Calculated properties

Task: estimate the DFT (PBEsol) result for Mg2PdAg (space group P4/mmm).
Answer: volume per atom 16.6 Å^3/atom

Task: estimate the SG4 result for NiPdCu8In2 (space group Immm).
Answer: volume per atom 13.1 Å^3/atom

Q: What does r2SCAN+rVV10 give for Sn3S4Te2 (space group P-3m1)?
A: The volume per atom is 26.1 Å^3/atom.

Q: What does DFT (PBEsol) give for ZrLiKF₆ (space group No. 149)?
A: The volume per atom is 16.1 Å^3/atom.

Q: What does DFT (PBEsol) give for Fe₄Y₄BC₃ (space group No. 107)?
A: The volume per atom is 14.6 Å^3/atom.

Q: What does r2SCAN meta-GGA give for costibite CoSbS?
A: The volume per atom is 17.0 Å^3/atom.
Experimentally, it has a volume of 17.15 Å³/atom (diffraction).

Task: estimate the vdW-DF3-opt2 result for Ge2N2O (space group Cmc21).
Answer: volume per atom 13.8 Å^3/atom
Experimentally, it has a volume of 13.68 Å³/atom (diffraction).

Q: What does DFT (PBEsol) give for ordered Sc₀.₃₇₅In₀.₃₇₅Al₀.₂₅N (space group No. 10) (-3% uniaxial strain parallel to [010])?
A: The volume per atom is 10.8 Å^3/atom.

Task: estimate the r2SCAN meta-GGA result for AlGa₂BSb₄ (space group No. 156).
Answer: volume per atom 26.3 Å^3/atom

Q: What does DFT (PBEsol) give for ordered Ta₀.₅Nb₀.₅S (space group No. 162)?
A: The volume per atom is 15.0 Å^3/atom.

Q: What does HSE06 hybrid DFT give for CsIF₂ (space group No. 194)?
A: The volume per atom is 34.3 Å^3/atom.

Task: estimate the WC result for Sc₂O₂S (space group No. 164) ((0001) plane strained biaxially by +3%).
Answer: volume per atom 13.8 Å^3/atom
Measurements on unstrained Sc2O2S (P63/mmc) find a volume of 13.43 Å³/atom (diffraction).

Task: estimate the r2SCAN meta-GGA result for HfLiNO (space group No. 59).
Answer: volume per atom 10.7 Å^3/atom

Task: estimate the HSE06 hybrid DFT result for RhTaZr₂ (space group No. 65).
Answer: volume per atom 18.9 Å^3/atom

Q: What does DFT (PBEsol) give for BaPtZn3 (space group I4mm)?
A: The volume per atom is 20.6 Å^3/atom.

Task: estimate the PBEsol0 result for In6AlAs6Sb (space group R3m).
Answer: volume per atom 27.6 Å^3/atom